Na2PbO3 (sodium lead oxide) (space group C2/c) by r2SCAN meta-GGA → volume 12.7 Å^3/atom
CsCl-type ScPt by r2SCAN meta-GGA → volume 17.7 Å^3/atom [experiment: volume 17.45 Å³/atom (diffraction)]
Ta8V2O7 (tantalum vanadium oxide) (space group I4/mmm) by DFT (PBE) → volume 12.8 Å^3/atom
Cs2CaBeF6 (cesium calcium beryllium fluoride) (space group Fm-3m) by r²SCAN0 → volume 14.6 Å^3/atom
ScW2Rh (space group P4mm), no spin by r2SCAN meta-GGA → volume 16.3 Å^3/atom
Cs2Hg3S4 (cesium mercury sulfide) (space group Ibam) by r²SCAN+rVV10 → volume 29.0 Å^3/atom [experiment: volume 29.19 Å³/atom (293 K, diffraction)]
NaBiHf2O6 (sodium bismuth hafnium oxide) (space group Pmc21) by r2SCAN meta-GGA → volume 13.0 Å^3/atom
CuHgSBr (space group Pmma) by HSE06+D3 → volume 23.3 Å^3/atom [experiment: volume 23.77 Å³/atom (diffraction)]
C2NCl3 (space group R3m) by r²SCAN+D4 → volume 22.2 Å^3/atom
K2CaPdF6 (potassium calcium palladium fluoride) (space group R-3) by r2SCAN meta-GGA → volume 16.0 Å^3/atom
NaLaTa2O7 (sodium lanthanum tantalum oxide) (space group I-4m2) by r2SCAN meta-GGA → volume 14.7 Å^3/atom
Co1 Lu1 O6 Te1 (space group P312) by r2SCAN meta-GGA → volume 11.5 Å^3/atom
Np-Au compound NpAu2 (space group P6/mmm) by r2SCAN meta-GGA → volume 22.5 Å^3/atom
ZrTiF6 (zirconium titanium fluoride) (space group Fm-3m) by r2SCAN meta-GGA → volume 17.3 Å^3/atom [experiment: volume 17.29 Å³/atom (diffraction)]
LiMnF3 (lithium manganese fluoride) (space group R3c) by r2SCAN meta-GGA → volume 10.9 Å^3/atom
NaBaAlF6 (sodium barium aluminum fluoride) (space group F-43m) by DFT (PBE) → volume 15.2 Å^3/atom [experiment: NaBaAlF6 (Pna21): volume 13.93 Å³/atom (diffraction)]